First-principles data

A sheet of ScSbSe2Te (+1% biaxial strain in its plane) was studied in HSEsol, where its calculated smallest direct gap equals 1.701 eV.
Within MACE-MPA-0 (machine-learned potential), GeAs<sub>2</sub>CSe<sub>5</sub> (P3m1) (remark: doubtful: it includes the strain energy of another functional's geometry) is found to have a formation energy of 0.40 eV per atom.
RbAu3Se2 (P-3m1) was studied in r2SCAN (remark: without LO-TO splitting), where its highest zone-center phonon frequency equals 242 cm⁻¹.
Hf3TiW8 (R3m) (+1.6% uniaxial strain along [0001]) was studied in PET-OMat-S (machine-learned potential), where its volume equals 18.3 Å³ per atom.
AlB2-type HfB2 (P6/mmm) (at 12 GPa) was studied in PET-OMAD-S (machine-learned potential), where its volume equals 9.3 Å³ per atom. In the lab, HfB2 (P6/mmm) at ambient pressure shows a volume of 9.90 Å³/atom (diffraction).
Within LDA, a sheet of Hf2ZrS2Se4 (+1.5% uniaxial strain in its plane, at right angles to a shortest lattice vector) is found to have a hole mass (harmonic mean over directions) of 0.191 m_e.
CoNiSi<sub>4</sub> (P4/mmm) (uniaxial strain ε = +0.75% along [001]) was studied in PBE, where its lattice constant a equals 3.800 Å, its lattice constant c equals 5.406 Å, its density equals 4.892 g/cm³, its mean distance to the nearest neighbour equals 2.322 Å, its shortest distance from Ni to its first shell of neighbours equals 2.346 Å and its longest distance from Ni to its first shell of neighbours equals 2.346 Å.
zirconium monoarsenide (ZrAs) (P6<sub>3</sub>/mmc) (atoms initially in the NiAs-type arrangement) was studied in PBEsol, where its formation energy equals -1.14 eV per atom.
Within PBE+D3(BJ), WSSe (Cm) (remark: doubtful) is found to have a mean electron effective mass of 0.51 electron masses.
WTaGe<sub>2</sub>Si<sub>2</sub> (P4/mmm) was studied in MACE-MPA-0 (machine-learned potential), where its lowest optical phonon at the zone centre (negative if imaginary) equals 89.77 cm⁻¹.
Within GW (G0W0 from PBEsol), strontium stannate (SrSnO<sub>3</sub>) (P4/mbm) is found to have a calculated band gap of 2.74 eV. Measurements on SrSnO3 (orthorhombic, Pnma) find an optical gap of 3.88 eV (powder, UV-Vis reflectance).
Within SevenNet-l3i5 (machine-learned potential), TiSnS4 (Imma) (at 2 GPa) is found to have a volume of 21.6 Å³ per atom.